{"formula": "Pb2Sb2Te4S", "sg": "P-3m1, trigonal", "case": "temperature: 600, bands: hse06, doping: 19", "xc": "Boltzmann transport with scattering in proportion to the density of states (r²SCAN's bands fitted to HSE06's, without spin-orbit coupling)", "thermopower at n = 10¹⁹ cm⁻³ and T = 600 K with a scattering rate proportional to the density of states [uV/K]": -177, "thermoelectric power for 10¹⁹ holes/cm³ at 600 K in the DOS scattering model [uV/K]": 73}
{"formula": "Co3Mg2Si", "sg": "P6_3/mmc, hexagonal", "xc": "DFT-r2SCAN", "maximum atomic magnetic moment μ_max [Bohr magnetons]": 1.64, "magnetisation μ0M [T]": 0.00, "abs((N_↑ − N_↓)/(N_↑ + N_↓)) at EF [%]": 0.00, "min(E_non-FM) − EFM [meV per magnetic atom]": -17}
{"formula": "InCdAgS3", "sg": "Cm, monoclinic", "xc": "r²SCAN+rVV10", "modulus of rigidity [GPa]": 14, "modulus of elasticity in tension [GPa]": 38}
{"formula": "Ni2FeSbO6", "sg": "R3", "case": "(10-17) surface", "xc": "r²SCAN+U", "surface energy [J/m²]": 1.27}
{"formula": "TaBaO3", "sg": "Pm-3m, cubic", "xc": "r²SCANh", "net magnetization [μB per atom]": 0.07}
{"formula": "TiV3", "sg": "P4/nmm", "xc": "G₀W₀@r²SCAN", "G0W0 electron lifetime at 2 eV [fs]": 4.9, "λ_IMFP of electrons at an energy of 2 eV (G0W0) [nm]": 0.8, "λ_IMFP of electrons at an energy of 5 eV (G0W0) [nm]": 0.6, "G0W0 hole lifetime at 2 eV [fs]": 3.1, "G0W0 hole inelastic mean free path at 2 eV [nm]": 0.6}
{"formula": "Bi4La2O9", "sg": "C2, monoclinic", "xc": "DFT-r2SCAN", "remark": "without LO-TO splitting", "highest Γ-point phonon frequency [1/cm]": 595}
{"formula": "Al2Rb2Sb2O7", "sg": "P-3m1, trigonal", "xc": "r²SCAN+rVV10", "modulus of rigidity [GPa]": 28, "modulus of elasticity in tension [GPa]": 71}
{"formula": "ordered Mg0.125Hg0.875O(10-10)", "sg": "P3m1, trigonal", "xc": "DFT-r2SCAN", "surface energy [J/m²]": 0.33}
{"formula": "ThOSe (thorium oxyselenide)", "sg": "P4/nmm, tetragonal", "case": "temperature: 300, mass of: Se, mass: 32.1", "xc": "Boltzmann equation in r²SCAN, with Se's mass set to 32.1", "off-diagonal share of the phonon thermal conductivity at 300 K from r2SCAN Boltzmann transport with one atomic species assigned a different mass [%]": 1.44, "four-phonon scattering fraction for heat-carrying modes at 300 K from the Boltzmann transport equation with r2SCAN and an altered atomic mass for one element [%]": 3.8, "phonon mean free path at 50% cumulative lattice thermal conductivity at 300 K (BTE, r2SCAN, one element's mass changed) [nm]": 47.1, "κph,a (300 K, r2SCAN BTE, modified mass for one atomic species) [W/(m·K)]": 9.84, "b-direction κph at 300 K from the Peierls–Boltzmann equation at the r²SCAN level, with one element assigned a different atomic mass [W/(m·K)]": 9.84, "r²SCAN Boltzmann transport lattice thermal conductivity κ_lat along c at 300 K with an artificial mass for one element [W/(m·K)]": 4.64}
{"formula": "Ta5Ge3(111)", "sg": "I4/mcm, tetragonal", "xc": "DFT-r2SCAN", "surface energy [J/m²]": 2.16}
{"formula": "Mg4Au2In5", "sg": "P2/m", "case": "(20-1) surface", "xc": "DFT-r2SCAN", "surface energy [J/m²]": 0.63}
{"formula": "WC-type niobium nitride", "xc": "DFT-r2SCAN", "modulus of rigidity [GPa]": 225, "modulus of elasticity in tension [GPa]": 551, "expt.": "NbN (hexagonal epsilon-NbN, P63/mmc): shear modulus = 200.5 GPa (ceramic, 300 K, ultrasonic interferometry); NbN (ε, hexagonal, P63/mmc): Young's modulus = 480 GPa"}
{"formula": "Ta4CN", "sg": "C2/m, monoclinic", "xc": "DFT-r2SCAN", "ρ_calc [g/cm3]": 15.27, "energy relative to the most stable decomposition products [meV per atom]": 47, "density of states at the Fermi energy [per eV per atom]": 0.38}
{"formula": "BeHg2Te3", "sg": "Cmc2_1, orthorhombic", "xc": "Boltzmann equation in r²SCAN+rVV10", "ratio of largest to smallest principal lattice thermal conductivity at 300 K from the phonon Boltzmann equation at the r²SCAN level": 1.23, "minimum over directions of the lattice thermal conductivity κl at 300 K from r2SCAN Boltzmann transport [W/(m·K)]": 0.64, "mean relative phonon linewidth at 300 K (dispersion-corrected r2SCAN) [%]": 4.6, "lattice thermal conductivity (κxx + κyy + κzz)/3 at 300 K (r2SCAN, BTE) [W/(m·K)]": 0.72}
{"formula": "FeB (iron monoboride)", "sg": "Cmcm, orthorhombic", "xc": "DFT-r2SCAN", "calculated band-gap energy [eV]": 0.00, "expt.": "FeB (Pnma): band gap = 0 eV (a metal, no gap)"}
{"formula": "TmFeO3", "sg": "Pnma", "xc": "r²SCAN+U+rVV10", "bulk modulus B0 [GPa]": 206}
{"formula": "NiAs-type IrSn", "sg": "P63/mmc", "xc": "r²SCAN+rVV10", "formation energy from the elements [eV/atom]": -0.26}
{"formula": "ZnHo6S4", "sg": "Cmcm, orthorhombic", "xc": "DFT-PBEsol", "f-electron excitation energy to the unoccupied bands in the Hubbard-I approximation [eV]": 5.6}
{"formula": "MgCrTiP3O12", "sg": "R3c, rhombohedral", "xc": "r²SCAN+U", "remark": "the magnetic order is undecided", "net magnetization [μB per atom]": 0.17}
{"formula": "Zr3Si2", "sg": "P4/mbm, tetragonal", "xc": "DFT-r2SCAN", "bulk modulus B0 [GPa]": 138}
{"formula": "manganosite (manganese(II) oxide)", "xc": "DFT-r2SCAN", "net magnetization [μB per atom]": 0.00}
{"formula": "In2Mg5", "sg": "Ibam, orthorhombic", "xc": "DFT-r2SCAN", "bulk modulus B0 [GPa]": 45}
{"formula": "WS2 (tungsten disulfide)", "sg": "P6_3/mmc, hexagonal", "xc": "PBEsol, with the gap widened to HSE06's", "high-frequency dielectric constant with the band gap corrected to the HSE06 value": 10.8, "total (electronic + ionic) dielectric constant with the gap shifted to that of HSE06": 10.9}